DFT results

Q: What does PET-OMat-S (machine-learned potential) give for Hg4Mg2Se5Te in P3m1?
A: The heat of formation is -0.5 eV per atom.

Q: What does RPA@r²SCAN give for CdLi4N2 in R-3m?
A: The heat of formation is -0.3 eV per atom.

Q: What does PBEsol+SOC give for FrCsAgGaF6 in F-43m (remark: doubtful: it includes the strain energy of another functional's geometry)?
A: The heat of formation is -2.4 eV per atom.

Task: estimate the HSE result for Pt3CaB in P-6m2 (remark: doubtful: it includes the strain energy of another functional's geometry).
Answer: heat of formation -0.8 eV per atom

Q: What does HSE give for Nb2Ta4C5N in Cm?
A: The heat of formation is -0.4 eV per atom.

Task: estimate the PET-MAD-S 1.6+D3(BJ) (machine-learned potential) result for BSeF in R3m.
Answer: heat of formation -1.4 eV per atom

Task: estimate the HSE result for Pd4TiMg3 in P4/mmm.
Answer: heat of formation -0.8 eV per atom

Q: What does HSE06+D3(BJ) give for Sn3TiSe8 in P2/m?
A: The heat of formation is -0.6 eV per atom.

Task: estimate the LAK result for ZnSrC2N4 in Cmcm (remark: doubtful: it includes the strain energy of another functional's geometry).
Answer: heat of formation -0.7 eV per atom

Q: What does r²SCAN give for GaCuY2 in Fm-3m?
A: The heat of formation is -0.5 eV per atom.

Q: What does PET-OMat-S (machine-learned potential) give for ordered Y3Al0.5Ga0.5N in Fm-3m?
A: The heat of formation is -1.0 eV per atom.

Task: estimate the LDA result for Ni8Co in I4/mmm (remark: doubtful: it includes the strain energy of another functional's geometry).
Answer: heat of formation 0.0 eV per atom

Q: What does SCAN give for ordered TiSi0.5Ge1.5 in Amm2?
A: The heat of formation is -0.3 eV per atom.

Q: What does GGA-PBEsol give for FrRuF6 in R-3?
A: The heat of formation is -2.1 eV per atom.

Q: What does r²SCAN give for VGeO4 in I-4?
A: The heat of formation is -2.1 eV per atom.

Task: estimate the HSE result for AgYLaCa in P4mm (remark: doubtful: it includes the strain energy of another functional's geometry).
Answer: heat of formation -0.1 eV per atom

Q: What does rVV10 give for Hg3BeTe4 in I-42m?
A: The heat of formation is -0.1 eV per atom.

Task: estimate the r²SCAN result for ordered CdS0.25Se0.25Te0.5 in P3m1.
Answer: heat of formation -0.6 eV per atom

Q: What does r²SCAN give for Sr2GeTe2F2 in P-4m2?
A: The heat of formation is -2.3 eV per atom.

Task: estimate the r²SCAN result for IrTiTa2 in Fm-3m.
Answer: heat of formation -0.4 eV per atom

Q: What does r²SCAN give for ordered ZnSe0.8Te0.2 in Imm2?
A: The heat of formation is -0.8 eV per atom.

Task: estimate the r²SCAN result for CoRh5 in P4/mmm (remark: doubtful).
Answer: heat of formation 0.0 eV per atom

Task: estimate the HSE result for Al3BN2As2 in Cm.
Answer: heat of formation -0.6 eV per atom

Task: estimate the MS2 result for AlPtTa in F-43m.
Answer: heat of formation -0.6 eV per atom

Task: estimate the LDA result for RbICl2 in P63/mmc.
Answer: heat of formation -1.3 eV per atom
When RbICl2 (Pnma) is measured, the formation enthalpy is -491.3 kJ/mol (powder, reaction calorimetry with aqueous silver nitrate).

Q: What does r²SCAN give for ordered Ba0.2Sr0.4Ca0.4Te in C2/m?
A: The heat of formation is -2.0 eV per atom.

Q: What does LDA give for HfS2BrCl in P1 (remark: doubtful: it includes the strain energy of another functional's geometry)?
A: The heat of formation is -1.5 eV per atom.

Q: What does PET-OMat-S (machine-learned potential) give for half-Heusler IrZrAs?
A: The heat of formation is -0.9 eV per atom.

Task: estimate the HSE result for ordered CaAl0.75Ga0.25AsO in P1.
Answer: heat of formation -1.8 eV per atom

Task: estimate the GGA-PBEsol result for MoCo3 in Pm-3m.
Answer: heat of formation -0.1 eV per atom
Measurements on MoCo3 (P63/mmc) find a formation enthalpy of -21.2 kJ/mol (298 K, solid-electrolyte emf data).

Q: What does r²SCAN+D3(BJ) give for Ga5AlP2As4 in R3 (remark: doubtful: it includes the strain energy of another functional's geometry)?
A: The heat of formation is -0.5 eV per atom.

Q: What does r²SCAN give for La3InCu4O8 in R-3m?
A: The heat of formation is -2.2 eV per atom.